NbOTe in Cmmm / SevenNet-0 (machine-learned potential) / incompressibility 76 GPa
AlGaTi in I41md / GGA-PBEsol / formation energy from the elements -0.48 eV/atom
beta-Mn2V2O7 in C2/m, +2.4% uniaxial strain along [010] / SCAN / net magnetization 0.91 μ_B/atom
Zn2Hg3Cd3Se8 in Cmm2, +1.6% biaxial strain in the (001) plane / GGA-PBEsol / cell volume per atom 27.0 A^3/atom
Te (tellurium) in Pm-3m / revPBE+D3(BJ) / electronic DOS in a window of about ±0.2 eV centered on the Fermi energy 0.520 states/eV per atom / mean magnitude of the group velocity on the Fermi surface 16.47 10⁵ m/s
HfSi2O6 in C222, at 4 GPa / GGA-PBE / cell volume per atom 16.8 A^3/atom
InMnNi2 in P4/mmm / GGA-PBE / net magnetization 1.03 μ_B/atom [lab value: InMnNi2 (Fm-3m): saturation moment per atom 1.1 μB (powder, ground-state spontaneous magnetisation)]
Li4Rh2ZnPb in R3m / MACE-MPA-0 (machine-learned potential) (remark: without LO-TO splitting) / highest-frequency Γ mode without LO–TO splitting 386 cm^-1